We ran GGA-PBEsol on PbTa2O6 (space group P-31m) and found that its V/N is 14.4 Å3/atom. We ran optB88-vdW on CN<sub>2</sub>Ti<sub>3</sub> (space group No. 139) and found that its calculated electronic band gap is 0.00 eV. We ran GGA-PBEsol on strontium nitride hydride (Sr<sub>2</sub>NH) (space group No. 166) (-1.2% [11-20] uniaxial strain) and found that its c is 18.78 Å, its density is 4.148 g cm⁻³, its ⟨d<sub>NN</sub>⟩ is 2.610 Å, its minimum first-shell distance around N is 2.550 Å, its maximum distance from N to its first-shell neighbors is 2.568 Å and its average lateral strain is 0.274 %. As measured, unstrained AlAs (F-43m) has a smallest direct gap of 3.0 eV (300 K). When zinc-blende aluminium arsenide (space group No. 216) (in the unit cell of GaAs) is calculated with GW (G0W0 from PBE), the calculated minimum direct band gap is 3.043 eV. When MgB2 (P6/mmm) is measured, the volume is 9.68 Å³/atom (diffraction). We ran PET-OMAD-S (machine-learned potential) on AlB2-type magnesium diboride (space group No. 191) and found that its V/N is 9.5 Å3/atom. We ran optB86b-vdW on Ta<sub>2</sub>W<sub>3</sub> (space group No. 166) and found that its enthalpy of formation is -0.11 eV atom⁻¹. When O<sub>3</sub>SeSr<sub>4</sub> (space group No. 221) is calculated with GGA-PBEsol, the enthalpy of formation is -2.31 eV atom⁻¹. As measured, Mg (P63/mmc) has a volume of 23.79 Å³/atom (diffraction). When hcp magnesium metal is calculated with vdW-DF-C09, the V/N is 22.5 Å3/atom. When Nowotny–Juza lithium zinc nitride (at p = 15 GPa) is calculated with LDA (remark: without LO-TO splitting), the highest optical phonon frequency at Γ is 569 cm^-1. When Al<sub>2</sub>N<sub>3</sub>Sc (space group No. 156) (+1% [0001] uniaxial strain) is calculated with PBE+D2, the calculated minimum direct band gap is 3.103 eV. When CN<sub>2</sub>NbZr<sub>2</sub> (space group No. 156) is calculated with PET-OMAD-S (machine-learned potential), the G<sub>H</sub> is 145.5 GPa, the VRH Young's modulus is 364.8 GPa, the elastic constant C<sub>11</sub> is 423.3 GPa, the elastic constant C<sub>12</sub> is 137.8 GPa, the elastic constant C<sub>13</sub> is 176.7 GPa and the elastic constant C<sub>33</sub> is 394.0 GPa. Experimentally, RhAl (Pm-3m) has a = 2.986 Å (CsCl type) and a density of 8.1 g/cm³ (X-ray). We ran GGA-PBEsol on B2 rhodium aluminide (space group No. 221) and found that its lattice parameter along the a axis is 2.972 Å, its density is 8.215 g cm⁻³, its ⟨d<sub>NN</sub>⟩ is 2.574 Å and its average distance between Al and its 8 nearest neighbours is 2.574 Å. When Sc3TiN4 (space group Pm-3m) is calculated with PET-OMAD-S (machine-learned potential), the V/N is 10.6 Å3/atom. Experiment gives unstrained PtS (P42/mmc) a band gap of 0.64 eV (thermal gap). When tetragonal platinum monosulfide ((001) biaxial strain, ε = -3%) is calculated with mBJ, the calculated electronic band gap is 0.75 eV. We ran GGA-PBE on Hf<sub>2</sub>Pd (space group No. 139) (+1% biaxial strain in (001), no Poisson relaxation) and found that its density of states within about 0.2 eV of the Fermi energy is 0.634 states/eV per atom, its average v<sub>F</sub> is 4.625 10⁵ m/s, its strain energy is 3.730 meV/atom and its mean in-plane normal stress in the tension-positive convention is 3.012 GPa. We ran r²SCAN on AlB2-type tantalum diboride (+1.8% shear, axes [1-100] and [0001]) and found that its softest optical mode frequency at q = 0 (negative if unstable) is 404.3 cm^-1, its electron-phonon coupling strength λ is 1.129 and its mean free path of electrons at 300 K is 5.531 nm. When potassium magnesium hydride (KMgH<sub>3</sub>) (space group No. 221) is calculated with PBE+D3(BJ), the calculated minimum direct band gap is 4.775 eV. As measured, SiC (3C, F-43m) at ambient pressure has a smallest direct gap of 6.0 eV (298 K). We ran HSE03 on wurtzite carborundum (at p = 6 GPa) and found that its calculated minimum direct band gap is 4.886 eV. Experiment gives TiN (Fm-3m) at ambient pressure a volume of 9.49 Å³/atom (diffraction). We ran GGA-PBE on rock-salt titanium mononitride (space group No. 225) (at p = 2.5 GPa) and found that its V/N is 9.5 Å3/atom. We ran GGA-PBEsol on AgNZn (space group No. 216) and found that its density of states within about 0.2 eV of the Fermi energy is 0.226 states/eV per atom and its average v<sub>F</sub> is 3.009 10⁵ m/s. When Al<sub>2</sub>Sn (space group No. 225) is calculated with MACE-MPA-0 (machine-learned potential) (remark: without LO-TO splitting), the highest optical phonon frequency at Γ is 166 cm^-1. When antifluorite Rb2S (space group Fm-3m) (at 4 GPa) is calculated with GW (G0W0 from PBE), the calculated electronic band gap is 3.92 eV. When LiNa<sub>7</sub>Se<sub>4</sub> (space group No. 215) is calculated with GGA-PBEsol, the V/N is 24.9 Å3/atom. When AgMo (space group No. 51) is calculated with vdW-DF, the enthalpy of formation is 0.53 eV atom⁻¹. When AlNbCN (space group P3m1) is calculated with GGA-PBEsol, the lattice parameter along the a axis is 3.223 Å, the c is 5.520 Å, the density is 4.880 g cm⁻³ and the ⟨d<sub>NN</sub>⟩ is 1.986 Å. When Heusler AlCu<sub>2</sub>Zr (space group No. 225) is calculated with PET-OMAD-S (machine-learned potential) (remark: without LO-TO splitting), the highest optical phonon frequency at Γ is 255 cm^-1. When antifluorite dilithium telluride (+2.4% uniaxial deformation along [111], cell otherwise fixed) is calculated with PBE+D3 (remark: doubtful), the electron effective mass m* is 0.31 m_0. When Ti2TaRu3 (space group P4/mmm) is calculated with GGA-PBEsol, the enthalpy of formation is -0.61 eV atom⁻¹. Experimentally, unstrained AuCu (P4/mmm) has a volume of 14.39 Å³/atom (diffraction). When L10 AuCu (space group No. 123) ((001) biaxial strain, ε = +1.5%) is calculated with PBEsol+D3(BJ), the V/N is 13.7 Å3/atom. When MAX-phase CGeTi<sub>2</sub> is calculated with vdW-DF-C09, the density of states within about 0.2 eV of the Fermi energy is 0.394 states/eV per atom. When MoRuSi (space group No. 216) is calculated with r²SCAN, the V/N is 16.1 Å3/atom. We ran GGA-PBEsol on AlC<sub>2</sub>Nb (space group No. 156) (remark: doubtful: the cell's symmetry or starting geometry may have kept it from a lower structure) and found that its density of states within about 0.2 eV of the Fermi energy is 0.293 states/eV per atom, its average v<sub>F</sub> is 3.963 10⁵ m/s, its ħω_p (directional average) is 3.380 eV, its Drude plasma frequency for light polarized in the basal plane is 2.921 eV, its ω<sub>p</sub> ∥ c is 4.147 eV and its direction-averaged resistivity scaling figure of merit (ρ<sub>0λ</sub>) is 18.57 10⁻¹⁶ Ω m².